- SnGeSb<sub>4</sub>Te<sub>8</sub> in C2/m, #12, +2% isotropic strain within the (100) plane: GLLB-SC theoretical min. direct gap 0.278 eV
- SiGe in Imm2, #44, +2% biaxial (001) strain at constant perpendicular cell length: DFT-PBE (remark: without LO-TO splitting) highest Γ-point phonon frequency 442 cm-1; vs measured: Si0.5Ge0.5 (diamond-type random alloy, Fd-3m): highest zone-centre phonon 490 cm⁻¹ (film, 300 K, Raman scattering)